Simulation summary

Task: estimate the r²SCAN result for HgBiSbF8 in Cm.
Answer: volume 15.9 Å³/atom

Task: estimate the Stillinger-Weber (force field) result for ordered Cd0.5Hg0.5S in I-42d, #122.
Answer: volume 25.0 Å³/atom

Task: estimate the PET-MAD-S 1.6 (machine-learned potential) result for BaTa2As2O11 in R-3m (-2.4% biaxial strain in the (11-20) plane).
Answer: volume 15.0 Å³/atom

Task: estimate the vdW-DF2 result for YTi2N3 in P-3m1, #164.
Answer: volume 11.7 Å³/atom

Q: What does LDA give for WVSiGe3 in Cm, #8?
A: The volume is 14.0 Å³/atom.

Q: What does PBEsol give for beta-mercury(II) sulfide in F-43m, #216 (under uniaxial strain of +1% in the [001] direction)?
A: The volume is 25.6 Å³/atom.
Experiment gives unstrained HgS (F-43m) a volume of 25.05 Å³/atom (diffraction).

Task: estimate the PBEsol result for ceria (CeO2) in Fm-3m (-1.6% biaxial strain in the (001) plane).
Answer: volume 12.9 Å³/atom
In experiments on unstrained CeO2 (Fm-3m), the volume is 13.18 Å³/atom (298 K, diffraction).

Q: What does r²SCAN give for MgCdTe2 in P-4m2 (at 1 GPa)?
A: The volume is 33.6 Å³/atom.

Task: estimate the r²SCAN+D3(BJ) result for arsenic(III) oxychloride in P4/nmm, #129.
Answer: volume 15.6 Å³/atom

Q: What does r²SCAN give for Ca4BiS2Br in I4/mmm, #139?
A: The volume is 27.3 Å³/atom.

Q: What does PET-OMAD-S (machine-learned potential) give for Ca3Mg3Zn2 in P-62m?
A: The volume is 26.0 Å³/atom.

Q: What does B1WC give for Hg2SnTe2Se2 in P2, #3 (pressurized to 6 GPa)?
A: The volume is 27.2 Å³/atom.

Q: What does HSE06 give for Nb2VAu9 in P-3m1, #164?
A: The volume is 17.9 Å³/atom.

Task: estimate the r²SCAN result for MgScNO in P4/mmm, #123.
Answer: volume 10.6 Å³/atom

Task: estimate the SevenNet-l3i5 (machine-learned potential) result for CdBi4Sb4Se in R3m, #160.
Answer: volume 41.5 Å³/atom

Task: estimate the PBEsol result for CaZn3SSe3 in P3m1.
Answer: volume 24.0 Å³/atom

Q: What does HSE06+D3 give for krypton in Pm-3n, #223 (pressurized to 6 GPa)?
A: The volume is 31.7 Å³/atom.

Task: estimate the r²SCAN result for ordered MgSe0.4Te0.6 in I-4m2, #119 (under uniaxial strain of +0.8% in the [001] direction).
Answer: volume 30.6 Å³/atom

Q: What does HISS+SOC give for Ag2CuSn in P4/mmm?
A: The volume is 17.7 Å³/atom.

Q: What does HSE06 give for In2Al2SbAs3 in P-4m2, #115 (under uniaxial strain of -0.75% in the [001] direction)?
A: The volume is 26.9 Å³/atom.

Task: estimate the HSE06 result for Sn5GeSi3C3 in P31m, #157.
Answer: volume 20.4 Å³/atom

Task: estimate the r²SCAN result for PbRe2O6 in P-31m.
Answer: volume 14.1 Å³/atom

Q: What does TPSS give for NbMoCN in R3m (at 10 GPa)?
A: The volume is 10.6 Å³/atom.

Q: What does PET-OMat-S (machine-learned potential) give for V5Ni in Cmmm?
A: The volume is 13.0 Å³/atom.

Q: What does BLYP give for Zr3BC3 in P4/mmm?
A: The volume is 12.9 Å³/atom.

Q: What does CHGNet 0.3.0+D3(BJ) (machine-learned potential) give for ordered SnS1.5Se0.5 in P-1, #2 (+0.8% (100) biaxial strain)?
A: The volume is 23.2 Å³/atom.

Q: What does HSE06 give for Y3InO in Pm-3m, #221?
A: The volume is 21.6 Å³/atom.

Q: What does AM05 give for NbW3CN3 in P3m1?
A: The volume is 10.3 Å³/atom.

Task: estimate the HSE06 result for TaIrCu4 in F-43m, #216.
Answer: volume 12.7 Å³/atom

Q: What does PBEsol give for molybdenum monocarbide in Cmcm, #63?
A: The volume is 10.8 Å³/atom.

Q: What does MACE-MPA-0+D3(BJ) (machine-learned potential) give for In5GaAs4Sb2 in C222?
A: The volume is 29.7 Å³/atom.

Q: What does r²SCAN+D3(BJ) give for strontium titanium trioxide in R3c, #161?
A: The volume is 11.8 Å³/atom.
Measurements on SrTiO3 (Pm-3m) find a volume of 11.91 Å³/atom (diffraction).